* Cs4Mg2Cd2AsP3 (Fmm2): r2SCAN meta-GGA ΔE$_{mix}$ vs. P$\bar{4}$m2 Cs$_2$MgCdP$_2$ and P$\bar{4}$m2 Cs$_2$MgCdAs$_2$ 1.583 meV/atom
* barium selenide (P6$_3$/mmc): GGA-PBEsol C33 88.56 GPa, C44 24.21 GPa, polycrystalline Poisson's ratio ν (Hill average) 0.277, polycrystalline longitudinal sound velocity 3.565 km/s, v$_t$ (polycrystal) 1.980 km/s, Debye temperature from elastic constants 201.4 K
* ScCuSe$_2$ (Pnma): PET-OMat-S (machine-learned potential) enthalpy of formation -1.1 eV per atom
* LaNiP (I4$_1$md): GGA-PBEsol atomic volume 18 Å3/atom
* GaAl2NP2 (P3m1), +1% biaxial strain in the (0001) plane: HSE06 hybrid DFT (remark: doubtful: the cell may not be fully relaxed) lattice parameter c 8.976 angstrom, lattice strain Δd/d$_0$ of the (0001) planes -0.303 %
* HfWVN$_3$ (Imm2): GGA-PBEsol atomic volume 10 Å3/atom
* Ti$_6$AgGa (P$\bar{6}$m2): GGA-PBEsol (remark: doubtful) room-temperature resistivity 165 uOhm cm
* Ge3Si5 (P-4m2), +3.6% biaxial strain in the (110) plane, other dimensions held: PET-OMat-S (machine-learned potential) elastic strain energy 28.61 meV/atom, average in-plane stress (σ$_{xx}$ + σ$_{yy}$)/2 (tensile > 0) 5.484 GPa
* Li$_2$MgCdAs$_2$ (P$\bar{4}$m2): GGA-PBEsol CBM effective mass 0.08 m₀
* SnSiGe$_2$ (P3m1), +3% [1$\bar{1}$00] uniaxial strain: GFN1-xTB (tight binding) elastic strain energy 5.056 meV/atom, σ (uniaxial, tension positive) 2.195 GPa
* IrCuGa$_4$ (P4/mmm): OFR2 enthalpy of formation -0.3 eV per atom
* Ti$_4$Bi$_2$Sb$_5$As (Amm2): PET-OMat-S (machine-learned potential) (remark: without LO-TO splitting) highest Γ-point phonon frequency 258 1/cm
* TiPtCu$_2$ (I4/mmm): PET-OMAD-S (machine-learned potential) K$_0$ 173 GPa
* CaMnCr$_4$Se$_8$ (F$\bar{4}$3m), +0.5% [111] uniaxial strain: HSE06 hybrid DFT calculated band gap E$_g$ 1.3 eV
* ZrTa2Rh9 (P-3m1): r2SCAN meta-GGA average DOS within approximately ±0.4 eV of the Fermi level 0.631 states/eV per atom, highest zone-center phonon frequency of the computed cell 252.6 1/cm, ΔE$_{mix}$ vs. Pm$\bar{3}$m TaRh$_3$ and Pm$\bar{3}$m ZrRh$_3$ -5.583 meV/atom
* BaAl$_2$Te$_2$Se$_2$ (Pnc2): r2SCAN meta-GGA ε$_s$ 9
* Rb2NaInI4 (P2/m): PET-OMat-S (machine-learned potential) lowest Γ-point phonon frequency excluding acoustic modes (imaginary reported as negative) 23.74 1/cm
* Ti$_3$AgGa$_2$ (P4/mmm): r2SCAN+D3(BJ) atomic volume 16 Å3/atom
* NbNi$_2$Al$_3$ (P4/mmm): vdW-DF enthalpy of formation -0.5 eV per atom
* PdAl$_2$ (Fm$\bar{3}$m), (001) biaxial strain, ε$_∥$ = +3.6%, ε$_⊥$ = 0: GGA-PBEsol (remark: without LO-TO splitting) highest Γ-point phonon frequency 267 1/cm
* Sn$_3$Pb$_3$S$_2$Se$_4$ (C2), +0.5% isotropic strain within the (010) plane: r2SCAN+SOC elastic strain energy 0.409 meV/atom, average in-plane stress (σ$_{xx}$ + σ$_{yy}$)/2 (tensile > 0) 0.461 GPa
* GaPO4 (I-4): DFT-LDA calculated band gap E$_g$ 4.6 eV; vs experiment: GaPO4 (P3121): band gap 7.1 eV
* CaCd$_2$ZnSe$_4$ (R3m), under an applied pressure of 4 GPa: HSE06 hybrid DFT a-axis lattice constant 4.203 angstrom, lattice parameter c 42.23 angstrom, mass density 4.983 g/cc, average nearest-neighbor distance ⟨d$_{NN}$⟩ 2.550 angstrom, minimum distance from Se to its nearest neighbors 2.411 angstrom, longest Se bond length in the first coordination shell 2.800 angstrom
* MoCo$_3$Si$_4$ (R3): GGA-PBEsol enthalpy of formation -0.5 eV per atom
* Mo$_2$VN$_3$ (Amm2): GGA-PBEsol average DOS within approximately ±0.2 eV of the Fermi level 0.492 states/eV per atom, VRH shear modulus G 222.2 GPa, Young's modulus (Voigt–Reuss–Hill average) 555.6 GPa, intraband plasma frequency ω$_p$ (isotropic average) 5.576 eV, direction-averaged ρλ 7.964 10⁻¹⁶ Ω m², polycrystalline Poisson's ratio ν (Hill average) 0.250
* germanium(IV) nitride (P31c), -2.4% [11$\bar{2}$0] uniaxial strain: PBEsol0 calculated band gap E$_g$ 4.7 eV
* ZrTaRu$_2$ (Fm$\bar{3}$m): HSE06 hybrid DFT C44 84.11 GPa, polycrystalline Poisson's ratio ν (Hill average) 0.350, polycrystalline longitudinal sound velocity 5.319 km/s, v$_t$ (polycrystal) 2.556 km/s, Debye temperature from elastic constants 337.7 K
* In$_2$Ga$_3$N$_5$ (Imm2): r2SCAN meta-GGA (remark: without LO-TO splitting) highest Γ-point phonon frequency 676 1/cm
* LaSr$_4$ (R$\bar{3}$m): r2SCAN meta-GGA (remark: doubtful) phonon-limited basal-plane resistivity at 300 K 66.86 uOhm cm, ρ$_{ph}$(300 K) along c 86.03 uOhm cm, electron-phonon mass enhancement parameter λ 0.269, electron mean free path λ (300 K) 6.358 nm
* Mg$_2$SnGeAs$_4$ (I$\bar{4}$): HSE06 hybrid DFT lowest Γ-point phonon frequency excluding acoustic modes (imaginary reported as negative) 71.95 1/cm
* SrMg3Cu2 (P6/mmm): HSE06 hybrid DFT calculated band gap E$_g$ 0.0 eV
* MgCu$_2$SiSe$_4$ (I$\bar{4}$2m): MACE-MPA-0 (machine-learned potential) C44 28.08 GPa, polycrystalline Poisson's ratio ν (Hill average) 0.346, polycrystalline longitudinal sound velocity 4.378 km/s, v$_t$ (polycrystal) 2.126 km/s, Debye temperature from elastic constants 251.7 K